First-principles data

Task: estimate the MACE-MPA-0 (machine-learned potential) result for L12 PtFe3 in Pm-3m.
Answer: cell volume per atom 13.1 Å^3/atom
In the lab, it shows a volume of 12.97 Å³/atom (diffraction).

Task: estimate the PBE result for rhombohedral NbTaLiAgO6 in R3 (on the lattice of NaLiTaNbO6).
Answer: hole conductivity effective mass (directional harmonic mean) 2.120 mₑ

Q: What does PBE0@PBE give for orthorhombic BiY3O4Se2 in Amm2 (-0.5% biaxial strain in the (010) plane)?
A: The calculated smallest direct gap is 3.772 eV.

Task: estimate the PBEsol result for fergusonite yttrium niobate (+2.25% uniaxial strain along [001]).
Answer: εs 21.5

Q: What does PBEsol give for cubic K2SnBr6 in Fm-3m?
A: The cell volume per atom is 32.3 Å^3/atom.

Task: estimate the PBEsol result for tetragonal TiZrSn2O6 in P4mm.
Answer: E_f -2.44 eV atom⁻¹

Task: estimate the PBEsol result for hexagonal PbFCl in P6_3/mmc (+0.5% uniaxial strain along [0001]) (remark: doubtful).
Answer: CBM effective mass 0.58 mₑ

Task: estimate the PBE result for an ultrathin sheet of Pt2Sn2S4Te3Se (remark: doubtful).
Answer: E_vac − EF 4.66 eV

Q: What does PBE0 give for monoclinic SnGe3Se4 in Pm?
A: The calculated E_gap is 1.77 eV.

Task: estimate the MACE-MPA-0 (machine-learned potential) result for tetragonal Al5V2 in P4/mbm (+1% uniaxial strain along [100], other dimensions held).
Answer: energy relative to the unstrained structure 1.130 meV per atom and σ (uniaxial, tension positive) 2.283 GPa

Task: estimate the MACE-MPA-0 (machine-learned potential) result for monoclinic Nb2Ta3N5 in Cm.
Answer: E_f -1.09 eV atom⁻¹

Task: estimate the LDA result for Ba2ZrTiO6 in P4/mmm (-2% uniaxial strain along [110]).
Answer: cell volume per atom 13.2 Å^3/atom

Q: What does PET-MAD-S 1.6 (machine-learned potential) give for tetragonal SnPb4S3Te2 in I4mm (+1% uniaxial strain along [110])?
A: The energy relative to the unstrained structure is 0.897 meV per atom and the σ (uniaxial, tension positive) is 0.978 GPa.

Task: estimate the rev-vdW-DF2 result for CsAu2Cl3 in Cmcm (remark: doubtful: it relaxed to a cell whose proportions differ from the given one's by over 8%).
Answer: calculated E_gap 1.47 eV

Task: estimate the PBE+U result for CrMn2PO7 in Cm.
Answer: largest on-site spin moment 4.380 Bohr magnetons

Task: estimate the LDA result for Ba3NAs in Pm-3m (-0.5% uniaxial strain along [111]).
Answer: cell volume per atom 30.0 Å^3/atom